Computed values

In3Sr7O2 (No. 65) by MACE-MPA-0 (machine-learned potential) (remark: without LO-TO splitting) => highest-frequency Γ mode without LO–TO splitting 258 cm-1
SnGe11 (C222), -1.5% biaxial strain in the (010) plane, other dimensions held by r2SCAN => average nearest-neighbour interatomic distance 2.452 Å, shortest center-to-vertex distance in the Ge coordination polyhedron 2.437 Å, largest Ge–ligand distance in the first coordination shell 2.575 Å
body-centered cubic Ta, under biaxial strain of +0.5% in the (111) plane by EAM (force field) => V/N 18 Å³ per atom; vs lab value: unstrained Ta (Im-3m): volume 18.06 Å³/atom (diffraction)
Bi3Ag4Ca4Sb (No. 107) by r2SCAN => formation energy -0.7 eV/atom
FeCrTa2 (No. 123) by PBEsol => magnetic moment 0.0 Bohr magnetons per atom
NpBr4 (No. 141), under biaxial strain of +1.5% in the (100) plane by HSE06 => magnetic moment 0.6 Bohr magnetons per atom
Ta2MoCrN4 (P-6m2) by SevenNet-l3i5 (machine-learned potential) => formation energy -0.6 eV/atom
ZrSnSe4 (P2/m) by r2SCAN+D3(BJ) => mean Sn-site bond distance (CN = 6) 2.719 Å
RhBaO3 (No. 194) by r2SCAN => mean density of states in a window of roughly ±0.2 eV centred on E_F 0.564 states/eV per atom
IrU (No. 14), +4.5% axial strain in the [010] direction by PBEsol => largest U–ligand distance in the first coordination shell 3.069 Å, average transverse strain -1.389 %
WMo2S2Se4 (P3m1) by MS1 => calculated minimum direct band gap 0.956 eV
ZnMg2CdS4 (No. 156), ordered P3m1 structure with 30% unlike-atom pairs by LDA (remark: doubtful: it includes the strain energy of another functional's geometry) => formation energy -1.1 eV/atom
Fe3Co4Si (I4/mmm) by HSE06 => elastic stiffness c13 139.2 GPa, elastic stiffness c33 315.5 GPa, elastic stiffness c44 154.4 GPa, maximum spin magnetic moment on a single atom 3.344 μB, Poisson's ratio (Voigt–Reuss–Hill average) 0.241, speed of sound (longitudinal, polycrystalline) 6.821 km s⁻¹
Re3Ru (Imm2) by LAK => mean density of states in a window of roughly ±0.2 eV centred on E_F 0.630 states/eV per atom, average Fermi velocity 5.202 10⁵ m/s
Zn3AuSr2 (No. 44) by MACE-MPA-0 (machine-learned potential) => V/N 26 Å³ per atom
GaBNAs (Cmm2) by HISS+SOC => calculated electronic band gap 1.2 eV